First-principles data

## the gas-phase reaction Ge(NEt2)4 + HF → GeF(NEt2)3 + HNEt2
PBE0-D3(BJ) results
remark: not checked against measurements; the reactants first form a complex; the barrier from the reactants' complex may be much higher
ΔH‡ (298 K), one step, relative to separated reactants: 1.1 kJ mol⁻¹
ΔS‡ (298 K, 1 bar), one step, relative to separated reactants: -169 J/(mol K)

## Cl-covered Si(001)-2×1, with one Ge atom just under the site, reaction H2(g) + Cl* → H* + HCl(g) (exchange with a surface group; the two bonds swap partners) at a surface Si atom, 2.36 nm² cell
transition-state theory on ωB97M-V//r²SCAN+rVV10 with a CCSD(T) cluster correction results
remark: not checked against measurements
log10 of the reaction rate per free site in s⁻¹ from the gas at 1 Torr and 400 °C: -12.1
log10 of the reaction rate per free site in s⁻¹ from the gas at 1 Torr and 600 °C: -8.3
log10 of the reaction rate per free site in s⁻¹ from the gas at 1 Torr and 800 °C: -6.0
log10 of the reaction rate per free site in s⁻¹ from the gas at 1 Torr and 1000 °C: -4.3

## SiCl4 adsorbed on bare GaP(110), coverage 0.80 per nm², intact
r²SCAN+rVV10 results
remark: at best metastable, as a reacted form is lower in r2SCAN+rVV10
adsorption-induced deformation energy of the surface: 0.02 eV
adsorbate distortion energy: 0.02 eV
interaction energy of the strained adsorbate and surface in the distortion/interaction analysis: -0.54 eV
dispersion component of the adsorption energy from the nonlocal correlation functional: -0.33 eV
adsorption ΔZPE: 0.01 eV
maximum adsorbate vibrational wavenumber (harmonic approximation): 621 cm^-1

## wurtzite AlN with substitutional Hf (4.17% of cations) and substitutional C (4.17% of anions), stress-free, one quasi-random Al46Hf2C2N46 cell
r²SCAN+rVV10 results
remark: this method missed its lab check
ion-clamped dielectric constant perpendicular to c: 4.43
out-of-plane optical dielectric constant (parallel to c): 4.69

## CaCu2Ge2 (I4/mmm)
DFT-r2SCAN results
lattice parameter a: 4.117 Å
cell parameter along the c axis: 10.164 Å
experiment: a = 4.14, c = 10.23 Å

## reduced-density amorphous InGaZnO$_{4}$ (ρ = 4.75 g cm⁻³), Zn atom (bonded to 4 O; 3.39 Å from the defect) at an O vacancy holding one H (charge -1; as H on metal; the missing O was bonded to 2 In, 1 Ga and 1 Zn; nearest metals Ga at 1.7 Å, Zn at 2.6 Å, In at 2.6 Å, In at 3.0 Å and Zn at 3.4 Å)
HSE06 on r²SCAN geometries results
remark: such values missed their lab check; a learned potential made the glass; it may ionize in a larger cell; metals trap two of the electrons, and in HSE06 such forms are almost never as stable as charge +1; includes a lasting rearrangement of the glass
zinc-67 quadrupolar coupling C_Q: -31.9 MHz

## electron-impact ion-pair formation from gas-phase SiHClBr$_{2}$ giving SiHClBr⁺ and Br⁻
CCSD(T)//ωB97X-D3(BJ) results
remark: not checked against measurements
thermochemical threshold at 0 K: 8.34 eV

## the reaction SiH2CH3* → SiHCH3* + H* on Si-terminated CoSi2(111)
rev-vdW-DF2 results
Si-H bond length in the transition state (breaking bond): 2.15 Å
abs(ν$_{imag}$) at the TS, rigid slab: 184 cm^-1
net Bader charge of the adsorbate at the transition state: -0.25 e
ΔZPE‡ (forward): -0.05 eV

## the aqueous reaction HF + Si(OH)(CH2SiH3)3 → SiH3(CH3) + SiF(OH)(CH2SiH3)2, undissociated molecules at 1 mol/L in pure water, no explicit solvent
PBE0-D3(BJ)/SMD//B3LYP-D4 results
remark: checked against only a few measurements; the continuum hydrates HF too weakly
change in Gibbs energy on reaction at 25 °C: -127.5 kJ mol⁻¹

## gas-phase EI fragmentation pathway HCN + e⁻ → CN + H⁺ + 2e⁻, parent molecule: hydrogen cyanide
r²SCAN-D4//ωB97X-D3(BJ) results
thermochemical threshold at 0 K: 18.91 eV

## amorphous SiO$_{2}$ with 4.1 OH groups/nm², surface O atom (bonded to Si, and to Si of the adsorbate; 0.4 Å below the adsorbate-free surface's top heavy atom) beside the adsorbed product of the step O-H* + SiMe2(NMe2)2 → O-SiMe2(NMe2)* + HNMe2, coverage 0.69 per nm²
r²SCAN+rVV10 results
remark: one small patch, and a learned potential made the glass; the surface is metastable, as it has a lower form; the product may have lower forms
O–Si bond length: 1.60 Å
O–Si bond length to the adsorbate: 1.64 Å

## gaseous Sc(mmp)3, mmp: 1-methoxy-2-methyl-2-propoxo
PBE0-D3(BJ) results
μ: 2.42 D
HOMO level: -6.35 eV
computed HOMO–LUMO gap: 6.05 eV
ZPVE: 1254.5 kJ mol⁻¹
absolute entropy at 298 K (standard state): 750 J/(mol K)
strongest infrared absorption peak, harmonic wavenumber: 1012 cm^-1

## gaseous Ti(C5Me5)(OMe)2, name: dimethoxo(pentamethylcyclopentadienyl)titanium
ωB97M-V//ωB97X-D3(BJ) results
remark: not checked against measurements; a ground state's spin is unsure; more diffuse functions might bind the anion more; the ion is at best metastable
EA_adiab: -0.05 eV
vertical detachment energy of the anion: 0.05 eV

## silylation channel of the gas-phase TaF$_{5}$ + SiHCl$_{3}$ reaction leading to Ta(SiCl$_{3}$)F$_{4}$ + HF
ωB97M-V//ωB97X-D3(BJ) results
Eckart tunneling correction factor for the highest transition state at 100 °C: 1
Eckart tunneling correction factor for the highest transition state at 200 °C: 1
Eckart tunneling correction factor for the highest transition state at 300 °C: 1
Eckart tunneling correction factor for the highest transition state at 400 °C: 1

## Al (Fm-3m), open step along [11-2] on the (111) surface, unreconstructed, one layer high, from the vicinal (243) surface with terraces 8.5 Å wide, mean over the Al atoms with 9 neighbours within 3.41 Å
DFT-PBEsol results
displacement u$_{⊥}$ from the bulk lattice site (normal to the vicinal plane, positive outwards): 0.01 Å
mean bond strain with respect to the bulk crystal: -0.5 %

## AlOF in the amorphous phase, reaction Al(NH3)* + 3 F* → Al vacancy + AlF3(NH3)(g) at a top Al atom (originally bonded to 4 F and 2 O), in a rebuilt form of the surface, 1.39 nm² cell
HSE06-D3(BJ)//r²SCAN+rVV10 results
remark: not checked against measurements; a state may be metastable; one site of one small amorphous model
desorption energy of the etching product: 4.73 eV

## the gas-phase dissociation Fe(O2CH)2⁺ → Fe(O2CH)⁺ + O2CH
ωB97M-V//ωB97X-D3(BJ) results
remark: not checked against measurements
dissociation energy at 0 K: 3.41 eV

## amorphous multicomponent oxide with In, Ga and Zn cations in a mole ratio of 4:1:1, Zn atom (bonded to 5 O; 3.15 Å from the defect) at interstitial H (charge -1; as a hydroxyl; nearest metals Ga at 2.5 Å, Zn at 2.7 Å, In at 2.7 Å, Zn at 3.1 Å and In at 3.2 Å)
DFT-r2SCAN results
remark: such values missed their lab check; a learned potential made the glass; it may ionize in a larger cell; metals trap two of the electrons, and in HSE06 such forms are almost never as stable as charge +1
zinc-67 quadrupolar coupling C_Q: -24.0 MHz
quadrupole asymmetry parameter η: 0.41

## reactant complex of the gas-phase protolysis Ni(tmeda)Cl2 + N2H4 → Ni(NH2NH)(tmeda)Cl + HCl, triplet; tmeda: tetramethylethylenediamine
PW6B95-D3(BJ)//ωB97X-D3(BJ) (ωB97X-V for some structures) results
remark: not checked against measurements
enthalpy minus the summed enthalpies of the isolated reactants, all at 298 K: -83.9 kJ mol⁻¹

## AlBrCl2 adsorbed on Al-terminated Al3Ta(110)
optB88-vdW//rev-vdW-DF2 results
remark: the same calculation in rev-vdW-DF2 missed its lab check
adsorbate binding energy (negative = attractive): -2.35 eV
formation energy (reference phases: Al(s), HBr(g), HCl(g), H$_{2}$(g)): -5.62 eV

## HfSi (Pnma, no. 62), (110) surface, outer planes as cut: Si/Hf/Hf/Si at depths of 0.0/0.4/0.9/1.4 Å, axes: 6.9 × 3.8 × 5.2 Å
RPBE//rev-vdW-DF2 results
remark: not checked against measurements
surface formation energy: 1.64 J/m^2

## gas-phase reaction Al(N(CH3)2)3 → AlH(N(CH3)2)2 + CH3NCH2
PBE0-D3(BJ) results
remark: not checked against measurements
ΔH$_{r}$(T = 298 K): 175.6 kJ mol⁻¹
ΔrS at 298 K, 1 bar: 185 J/(mol K)

## gas-phase ion-pair process e⁻ + SnCl(OH) → SnCl⁺ + OH⁻ + e⁻
PBE0-D3(BJ)//ωB97X-D3(BJ) results
remark: not checked against measurements
thermochemical threshold at 0 K: 9.50 eV

## gas-phase reaction PbF4 → PbF3 + F
a collision-limit estimate on r²SCAN-D4//PBE0-D3(BJ) results
remark: not checked against measurements
log10 k$_{∞}$ (s⁻¹), upper bound, 200 °C: -14.4
log10 k$_{∞}$ (s⁻¹), upper bound, 300 °C: -8.8
log10 k$_{∞}$ (s⁻¹), upper bound, 400 °C: -4.8

## isolated neutral Cu–Ge diatomic system, lowest electronic state found, classical scattering by the repulsive part of the potential, by centre-of-mass energy
scalar-relativistic PBE0 results
remark: not checked against measurements
σ$_{m}$ at 100 eV: 3.57 Å²
σ$_{m}$ at 300 eV: 2.30 Å²
σ$_{m}$ at 1000 eV: 1.25 Å²
σ$_{m}$ at 3000 eV: 0.630 Å²

## amorphous multicomponent oxide with In, Ga and Zn cations in a mole ratio of 3:2:1, 13 O atoms (those within 4 Å of the defect) at an O vacancy (charge +2; the missing O was bonded to 2 In and 1 Ga; nearest metals In at 2.0 Å, In at 2.4 Å, Ga at 2.6 Å, Ga at 3.0 Å and Ga at 3.4 Å)
DFT-r2SCAN results
remark: not checked against measurements; a learned potential made the glass; without the cell's charged background, about 0.2 eV higher per unit of positive charge
average O 1s XPS binding-energy shift (initial-state approximation, referenced to the same atoms without the defect): 0.03 eV

## gas-phase reaction InCp + HF → InF + CpH
ωB97M-V//PBE0-D3(BJ) results
remark: not checked against measurements
298 K reaction enthalpy: 8.8 kJ mol⁻¹
reaction Gibbs free energy at 298 K and 1 bar: 2 kJ mol⁻¹
reaction Gibbs free energy at 500 K and 1 bar: -3 kJ mol⁻¹
reaction Gibbs free energy at 700 K and 1 bar: -6 kJ mol⁻¹

## diamond cubic Si (Fd-3m), S on Si's site next to interstitial C, charge +1, spin 1/2, about Cs symmetry, nucleus: Si with 4 Si at 2.35 Å, 5.43 Å from the atom with the most spin, mean of 2 alike
DD-PBE0 on HSE06 geometries results
net unpaired spin inside the atomic Voronoi polyhedron: 0.008 electrons

## gas-phase dissociative electron attachment e⁻ + NEt3 → CH3CHN(CH2CH3)2⁻ + H, parent molecule: triethylamine
r²SCAN-D4//ωB97X-D3(BJ) results
remark: not checked against measurements
thermochemical threshold at 0 K: 3.95 eV

## isolated neutral Sr–Pt diatomic system, lowest electronic state found, relative to the separate atoms
scalar-relativistic r²SCAN results
remark: not checked against measurements; lacks spin-orbit coupling, which matters here
interaction energy at a separation of 1.8 Å: 1.423 eV
interaction energy at a separation of 2 Å: -2.397 eV
interaction energy at a separation of 2.2 Å: -3.784 eV

## the gas-phase dissociative electron attachment e⁻ + CHBrI → CBrI⁻ + H
PBE0-D3(BJ)//ωB97X-D3(BJ) results
remark: not checked against measurements
thermochemical threshold at 0 K: 1.71 eV

## TiSi2 (Fddd), interstitial S, with a the shortest axis and c the longest
LAK + defect scattering theory results
remark: not checked against measurements; a host atom left its site as it relaxed
average residual resistivity per at.% over crystal directions, dilute limit: 15.3 μΩ cm per at.%